Calculated properties

Q: What does r2SCAN give for BiO2 (C2/c) (+1% biaxial strain in the (001) plane)?
A: The a-axis length is 12.54 Å, the b-axis lattice constant is 5.233 Å, the cell parameter along the c axis is 5.560 Å, the theoretical density is 9.241 g/cm³, the average distance from each atom to its closest neighbor is 2.120 Å and the minimum distance from Bi to its nearest neighbors is 2.105 Å.
When BiO2 (C2/c) is measured, a = 12.367, b = 5.118, c = 5.567 Å (powder diffraction, on the paper's own axes).

Q: What does r2SCAN+rVV10 give for MoNbS₄ (No. 160) (P = 1.5 GPa)?
A: The a-axis length is 3.244 Å, the cell parameter along the c axis is 35.64 Å, the theoretical density is 4.864 g/cm³ and the average distance from each atom to its closest neighbor is 2.433 Å.

Q: What does HSE06 give for Zn₄CdMgTe₆ (No. 156)?
A: The a-axis length is 4.424 Å, the cell parameter along the c axis is 21.80 Å, the theoretical density is 5.230 g/cm³ and the average distance from each atom to its closest neighbor is 2.684 Å.

Q: What does HSE06 give for Mg₆Te₅Se (No. 12) (-1.2% [010] uniaxial strain)?
A: The a-axis length is 7.187 Å, the b-axis lattice constant is 12.27 Å, the cell parameter along the c axis is 7.179 Å, the theoretical density is 4.801 g/cm³, the average distance from each atom to its closest neighbor is 2.845 Å and the minimum distance from Mg to its nearest neighbors is 2.790 Å.

Task: estimate the r2SCAN result for ZrPdF₆ (No. 148) (P = 6 GPa).
Answer: a-axis length 4.913 Å, theoretical density 5.054 g/cm³, average distance from each atom to its closest neighbor 2.023 Å, minimum distance from Zr to its nearest neighbors 2.008 Å, largest Zr–ligand distance in the first coordination shell 2.008 Å and volume change -14.89 %

Q: What does HSE06 give for BaCu2O2 (I41/amd) (+3% biaxial strain in the (110) plane)?
A: The a-axis length is 5.738 Å, the cell parameter along the c axis is 10.36 Å, the theoretical density is 5.782 g/cm³, the average distance from each atom to its closest neighbor is 2.024 Å, the minimum distance from O to its nearest neighbors is 1.851 Å and the largest O–ligand distance in the first coordination shell is 1.851 Å.
In experiments on unstrained BaCu2O2 (I41/amd), a = 5.722, c = 10.064 Å (diffraction).

Task: estimate the r2SCAN result for niobium gallium carbide MAX phase (+0.5% [0001] uniaxial strain).
Answer: a-axis length 3.132 Å, cell parameter along the c axis 13.62 Å, theoretical density 7.678 g/cm³, average distance from each atom to its closest neighbor 2.347 Å, minimum distance from Ga to its nearest neighbors 2.830 Å and largest Ga–ligand distance in the first coordination shell 3.132 Å
As measured, unstrained Nb2GaC (H phase (Cr2AlC type), P63/mmc) has a = 3.13 Å. As measured, unstrained Nb2GaC (P63/mmc) has a density of 7.73 g/cm³.

Task: estimate the r2SCAN result for Al₅In₂P₃As₄ (No. 160) (P = 3 GPa).
Answer: a-axis length 3.985 Å, cell parameter along the c axis 68.57 Å, theoretical density 4.000 g/cm³ and average distance from each atom to its closest neighbor 2.417 Å